DFT results

Al₄RuNi₃ (space group Im3̄m) by PBEsol → v_L (polycrystal) 6.644 km s⁻¹, polycrystalline transverse sound velocity 3.464 km s⁻¹, Debye temperature derived from elastic moduli 502.2 K
AlScSe₃ (space group P3m1) by LDA → elastic tensor component C13 17.58 GPa, elastic tensor component C33 54.82 GPa, elastic tensor component C44 11.61 GPa, Poisson's ratio (Hill) 0.284
ordered Ge₀.₅Sn₀.₅O₂ (space group Cmmm), neutral Ge vacancy, cell size N_atoms = 24 by mBJ → total magnetic moment per cell 4 μ_B, highest spin magnetic moment among all atomic sites 0.639 μ_B
CrGeTe2 (space group P-3m1), (10-10) surface, 10.8 Å film by PBE → work function φ 4.35 eV
CdSe (cadmium selenide), (110) thin film, roughly 9 Å in thickness, outermost Se sites occupied by Te by PBEsol → ionization potential 5.21 eV
CuPt-ordered InSb₀.₅As₀.₅, (112̄0) slab, slab thickness = 6.7 Å by HSE06 → theoretical direct gap E_g,dir 1.127 eV [expt.: InSb0.5As0.5 (alloy, zinc blende, F-43m): band gap = 0.11 eV (film, 5 K, magneto-infrared transmission)]
AlGa₅N₆ (space group P3m1), Ge on the Ga site (site 5 of 5), 1 out of 20 by SevenNet-0 (machine-learned potential) → substitution energy 1.13 eV
TaZrC₂ (space group R3̄m), (112̄0) slab, slab thickness = 9.6 Å by PBE → DOS within ~0.2 eV of E_F 0.380 states/eV per atom
RuTiO₄ (space group P4̄2₁m) by MACE-MPA-0 (machine-learned potential) → G_Hill 66.85 GPa, Young's modulus (Voigt–Reuss–Hill average) 181.3 GPa, elastic tensor component C11 251.4 GPa, elastic tensor component C12 205.0 GPa, elastic tensor component C13 169.3 GPa, elastic tensor component C33 299.4 GPa
spinel cadmium indate by PBEsol → formation energy from the elements -1.63 eV per atom
Al₃CuPt (space group P3m1) by EAM (force field) (remark: doubtful: it relaxed to a cell whose proportions differ from the given one's by over 8%) → K_0 87 GPa
ordered AlAs₀.₅Sb₀.₅ (space group R3m), neutral Al antisite on the As site, cell size N_atoms = 28 by PBE (remark: doubtful: the moment doesn't fit the electron count, so bands are partly filled on this k-mesh) → total magnetic moment per cell 0.999 μ_B, highest spin magnetic moment among all atomic sites 0.062 μ_B
InTe (indium monotelluride) (space group R3m), two-dimensional (2D) nanosheet, 3L by PBE+D3(BJ) → mean nearest-neighbour distance 2.825 angstrom, z_max − z_min of the atomic positions 22.98 angstrom, mean layer spacing 8.694 angstrom
Pb₂Ba₃Ge₇ (space group C2/m) by PBE → average volume per atom 27.8 Å³ per atom
4H-Ag (space group P63/mmc), (10-10) surface, 7.6 Å film by SCC-DFTB (tight binding) → DOS within ~0.2 eV of E_F 0.365 states/eV per atom
GaGdMg (space group P6̄2m) by MACE-MPA-0 (machine-learned potential) → average volume per atom 23.2 Å³ per atom
Al₂GaInN₄ (space group P4mm) by PBE → lattice parameter along the a axis 2.926 angstrom, lattice constant c 9.962 angstrom, density 5.735 g cm⁻³, mean nearest-neighbour distance 1.990 angstrom, average distance d_avg from In to the 6 nearest atoms 2.318 angstrom
ordered PdSi₀.₅Ge₀.₅ (space group Pmc2₁), (010) slab, slab thickness = 6.2 Å by PBEsol → work function φ 4.36 eV
PbCs₂GeI₆ (space group Pmc2₁) by MS2 (remark: doubtful: it includes the strain energy of another functional's geometry) → formation energy from the elements -1.05 eV per atom
Pt3SSe3Te2 (space group P3m1), Bi substituting for Se (site 3 of 3), 1 in 12 by optB88-vdW (remark: doubtful: it includes the strain energy of another functional's geometry) → substitution energy 0.38 eV
AgYCs₂F₆ (space group Fm3̄m), (110) slab, slab thickness = 13.3 Å by PBE → EA 3.16 eV
rhombohedral yttrium oxyfluoride (space group R3̄m), (0001) slab, slab thickness = 12.5 Å by PBEsol → specific surface energy 1.09 J m⁻²
InAlGa₂O₆ (space group Cm) by PBE+D3 (remark: doubtful) → hole effective mass m_h* harmonically averaged over directions 3.903 m0
ordered Ga₀.₁₂₅Al₀.₈₇₅ (space group Cmmm), neutral Ga antisite on the Al site (next to 12 Al), cell size N_atoms = 32 by LDA → DOS within ~0.4 eV of E_F 0.392 states/eV per atom